monoclinic Cu4CdZnSn2S8 in C2 by HSE06 hybrid DFT -> magnetic moment 0.0 μB per atom
monoclinic Ta2P4O15 in P2_1 by r2SCAN meta-GGA -> density 4.10 g/cm³, energy above competing phases 39 meV/atom, cohesive energy 5.97 eV/atom
orthorhombic Ce3B2N4 in Immm, (110) slab by r2SCAN meta-GGA -> surface energy 1.3 J/m²
hexagonal Zr2InN in P6_3/mmc, (10-10) slab by r2SCAN meta-GGA (remark: on (10−10), next to Zr) -> barrier to splitting adsorbed H2 in r2SCAN 0.23 eV, energy of H2's fragments side by side in r2SCAN -1.33 eV, transition-state energy for splitting H2 in r2SCAN 0.00 eV
Ca4LaTe5 in I4/mmm by r2SCAN+rVV10, Reuss's bound at 300 K -> Reuss bulk modulus at 300 K by r2SCAN 43.1 GPa
Mg2Cd3Se5 in Cmc21 by r2SCAN+rVV10 -> formation energy -1.0 eV per atom
Er2ZnGe3 in Pnma by r2SCAN meta-GGA -> energy of the cheapest swap of two unlike atoms 0.46 eV
trigonal FeGaTeO6 in P-31c by HSE06 hybrid DFT -> magnetic moment 0.0 μB per atom
orthorhombic La3Co2Al3 in Cmcm, (113) slab by r2SCAN meta-GGA -> work function 3.0 eV
Ag2CdSiS4 in Pmn21, Ti on Ag's site by the study of a defect (r2SCAN, against HSE06's band edges) -> defect's formation energy in mid-gap, under the growth that favours it 2.12 eV
orthorhombic Zr3GaO in Cmcm by r2SCAN+rVV10 -> magnetic moment 0.0 μB per atom
orthorhombic Mg2GaSbN4 in Pmn2_1 by derived from a search for surface states (r2SCAN+rVV10) (remark: may differ on a face or cut of like energy) -> share of the crystal's semilocal gap that the face keeps 94 %
α-quartz BeF2 in P3121, (10-10) surface by r2SCAN+rVV10 -> surface energy 1.0 J/m²
Be2GeSiN4 in I-4, C on N's site by the study of a defect (r2SCAN, against HSE06's band edges) -> defect's formation energy in mid-gap, under the growth that favours it 3.22 eV
α-tin monosulfide in Pnma by optB86b-vdW -> volume 24 Å³ per atom; vs observed: volume = 24.54 Å³/atom (diffraction)
wolframite-type scandium tantalate, magnesium atom occupying a scandium lattice site (MgSc) by r2SCAN, against HSE06's band edges -> defect's acceptor level, above the valence-band top 1.03 eV
stannite Ag2CdGeSe4 by the study of doping limits (r2SCAN, against HSE06's band edges) -> n-type doping limit below the conduction-band bottom -0.04 eV, p-type doping limit above the valence-band top 0.19 eV, higher doping limit 0.19 eV
hexagonal ordered Hf0.75Zr0.25 in P-6m2 by r2SCAN meta-GGA -> calculated band gap 0.0 eV
D022-TiGa3 in I4/mmm, (112) slab by the study of adsorption in HSE06 (starting from r2SCAN's structures) -> adsorption energy of H by HSE06 -0.28 eV
orthorhombic LiGe3Te4 in Amm2 by r2SCAN+rVV10 -> density 5.94 g/cm³, energy above competing phases 52 meV/atom, cohesive energy 3.20 eV/atom, states at Fermi level 0.44 per eV per atom
orthorhombic Co3Al2B2 in Cmmm, (061) slab by r2SCAN meta-GGA -> surface energy 1.8 J/m²
orthorhombic SrV2O5 in Pmmn, (031) slab by r2SCAN+rVV10 -> surface energy 1.2 J/m²
monoclinic NaGeSbO5 in C2/c by r2SCAN meta-GGA -> volume 12 Å³ per atom; vs observed: volume = 12.21 Å³/atom (diffraction)
trigonal ordered Mg0.8Cd0.2Te in P3m1 by r2SCAN meta-GGA -> energy of the cheapest swap of two unlike atoms 0.00 eV
TiCuAl in Amm2 by r2SCAN meta-GGA -> formation energy -0.4 eV per atom
rhombohedral BiSb3Te6 in R3m, (0001) slab, alt. termination by r2SCAN+rVV10 -> surface energy 0.2 J/m²
orthorhombic Cu2GeSe2S in Imm2 by r2SCAN meta-GGA -> density 5.26 g/cm³, energy above competing phases 32 meV/atom, states at Fermi level 0.15 per eV per atom
orthorhombic PbCu2Te3 in Imm2 by r2SCAN+rVV10 -> formation energy -0.1 eV per atom
triclinic Hg8Cd3MoTe12 in P1 by r2SCAN+rVV10 -> shear modulus 11 GPa, Young's modulus 31 GPa
rhombohedral Ti5Ga2C3 in R-3m by r2SCAN meta-GGA -> density 5.32 g/cm³, energy above competing phases 0 meV/atom, cohesive energy 6.08 eV/atom, states at Fermi level 0.29 per eV per atom
cubic Nb6GaSn in Pm-3, (321) slab by r2SCAN meta-GGA -> work function 3.9 eV
Sm2MgPdO6 in P21/c by r2SCAN meta-GGA (remark: 4f moments left out) -> magnetic moment 0.0 μB per atom